HfSnO4 [I-4m2], -0.8% biaxial strain in the (110) plane
functional: LDA
theoretical Eg: 3.13 eV

Ta4Nb2Mo3W3 [#139]
functional: HSE
theoretical Eg: 0.00 eV

ZrNiCuSi2 [#119], -1.2% [100] uniaxial strain
functional: r²SCAN
theoretical Eg: 0.00 eV

rock-salt calcium monotelluride
functional: GGA-PBEsol
theoretical Eg: 1.31 eV
measured: optical gap 4.1 eV

strontium carbonate [#160], under uniaxial strain of +2% in the [1-100] direction, other dimensions fixed
functional: HSE
theoretical Eg: 6.23 eV

ordered Cd2Si0.5Ge0.5O4 [#216]
functional: HSE
theoretical Eg: 2.59 eV

manganese ditelluride [#164]
functional: LDA
theoretical Eg: 0.00 eV

Al4NPAs2 [#111]
functional: HSE
theoretical Eg: 0.60 eV

Zr4ZnSn [#97]
functional: SCAN
theoretical Eg: 0.00 eV

MnGe2SeTe2 [#156]
functional: HSE
remark: not the ground state
theoretical Eg: 0.29 eV

LaLuV2O8 [#119]
functional: HISS
theoretical Eg: 5.38 eV

VPdNi2Ge2 [#99], at p = 5 GPa
functional: MS-PBEl
theoretical Eg: 0.00 eV

rutile tin(IV) oxide, +3% (100) biaxial strain, out-of-plane dimension fixed
functional: M08-SO
theoretical Eg: 5.34 eV
measured: unstrained SnO2 (P42/mnm): band gap 3.6 eV (300 K, optical)

FeRh2In [#123], under uniaxial strain of -4.5% in the [100] direction, other dimensions fixed
functional: AM05
theoretical Eg: 0.00 eV

Hg4SeS3 [P-43m]
functional: HSE
theoretical Eg: 0.30 eV

BaSc2ZnSe5 [I4/mcm]
functional: HISS
theoretical Eg: 1.10 eV

SrSnN2 [#122]
functional: r²SCAN
theoretical Eg: 1.59 eV

VNi [#123]
functional: HISS
theoretical Eg: 0.00 eV

BaCd2AgSi [#107]
functional: SOGGA
theoretical Eg: 0.00 eV

ordered Zn0.75Cd0.25S0.25Te0.75 [#8]
functional: HSEsol+SOC
theoretical Eg: 1.71 eV

manganese disulphide [#166]
functional: rVV10+SOC
theoretical Eg: 0.00 eV
measured: MnS2 (Pa-3): band gap 2.0 eV (approximate value quoted from Zhou et al.)

K2SrO2 [#164]
functional: mBEEF
remark: doubtful: it relaxed to a cell whose proportions differ from the given one's by over 8%
theoretical Eg: 1.74 eV

Mg2La3In [#65]
functional: HISS
theoretical Eg: 0.00 eV

NaTiSe2 [#119]
functional: PBEsol+DMFT
theoretical Eg: 0.00 eV

Nb2Co [#139]
functional: HSE
theoretical Eg: 0.00 eV

ordered RbZnP0.5As0.5 [#187]
functional: MS2
theoretical Eg: 0.69 eV

ZrTi2Pt3GeSi2 [#8]
functional: TASK
theoretical Eg: 1.34 eV

ZnY2O4 [#63]
functional: HSE
theoretical Eg: 4.41 eV

dimagnesium silicate [#164]
functional: GW (G0W0 from r²SCAN)
theoretical Eg: 7.86 eV
measured: Mg2SiO4 (forsterite, Pnma): band gap 8.7 eV (300 K, normal-incidence specular reflectance)

MgPb3SeTe3 [R3m]
functional: HLE17
theoretical Eg: 1.30 eV

CsYSe2 [#164]
functional: RS-DDH
theoretical Eg: 3.09 eV

PbO2 [Pnnm], at 4.5 GPa
functional: r²SCAN0
remark: doubtful
theoretical Eg: 1.35 eV
measured: PbO2 (β, P42/mnm) at ambient pressure: optical gap 1.7 eV